Simulation summary

Formula  Symmetry  Theory  Result  experimental value
rhombohedral LuMgPO  R-3m  PBEsol  static dielectric constant 16.5  -
orthorhombic Sb2Te3  Pnma  rVV10  atomic volume 35.0 Å^3/atom  Sb2Te3 (R-3m): volume = 31.97 Å³/atom (302 K, diffraction)